{"formula": "monoclinic NbNiGe2Si2", "sg": "No. 5", "case": "P = 5 GPa", "xc": "r2SCAN meta-GGA", "volume [Å³/atom]": 14}
{"formula": "cubic MnRhIn2", "sg": "No. 225", "case": "P = 3 GPa", "xc": "PET-OMat-S (machine-learned potential)", "volume [Å³/atom]": 16}
{"formula": "Ni2Pd2GeSi3", "sg": "Pm", "xc": "DFT (PBE)", "ΔEf [eV/atom]": -0.4}
{"formula": "tetragonal CaFCl", "sg": "No. 129", "case": "under biaxial strain of -1.5% in the (001) plane", "xc": "PBEsol0", "calculated minimum vertical band gap [eV]": 7.788}
{"formula": "rhombohedral ScInAlGaO6", "sg": "No. 146", "case": "under biaxial strain of -2.25% in the (0001) plane", "xc": "PET-OMat-S+D3(BJ) (machine-learned potential)", "elastic strain energy [meV atom⁻¹]": 14.12, "half-trace of the in-plane stress tensor (compression negative) [GPa]": -9.666}
{"formula": "SnS", "case": "2D sheet, +3.2% uniaxial strain along the shortest lattice vector", "xc": "HSE06 hybrid DFT", "remark": "doubtful: the k-points may have missed a band edge, or a crossing of bands", "conduction band minimum below the vacuum level [eV]": 3.1}
{"formula": "tetragonal Rb2CaH4", "sg": "No. 139", "case": "under biaxial strain of -3% in the (110) plane", "xc": "r2SCAN meta-GGA", "calculated energy band gap [eV]": 3.8}
{"formula": "Ba3Ti2O7", "sg": "Fmm2", "case": "+1% biaxial strain in the (001) plane", "xc": "DFT (PBE)", "remark": "doubtful", "hole effective mass (harmonic mean over directions) [m_0]": 1.387}
{"formula": "Ca2O", "sg": "R-3m", "xc": "DFT-LDA", "volume [Å³/atom]": 20}
{"formula": "ilmenite-type MnSnO3", "sg": "R-3", "case": "-3% biaxial strain in the (0001) plane", "observed": "unstrained MnSnO3 (R-3): a = 5.359, c = 14.505 Å (diffraction)", "xc": "DFT (PBE)", "unit cell dimension a [angstrom]": 5.256, "c [angstrom]": 15.11, "theoretical density [g/cm3]": 6.109, "average nearest-neighbor distance [angstrom]": 2.060, "minimum first-shell coordination distance d_min of Sn [angstrom]": 2.051, "longest center-to-vertex distance in the Sn coordination polyhedron [angstrom]": 2.143}
{"formula": "hexagonal LiCuS", "sg": "No. 194", "xc": "LDA (VWN)", "electron band mass [m_0]": 0.15}
{"formula": "monoclinic TaTiRe2", "sg": "No. 10", "xc": "DFT (PBE)", "minimum first-shell coordination distance d_min of Ti [angstrom]": 2.683, "longest center-to-vertex distance in the Ti coordination polyhedron [angstrom]": 2.783}